Q: What does rev-vdW-DF2 give for 3R graphite (C) (at 1 GPa)?
A: The volume per atom is 8.5 A^3/atom.
As measured, C (R-3m) at ambient pressure has a volume of 8.74 Å³/atom (diffraction).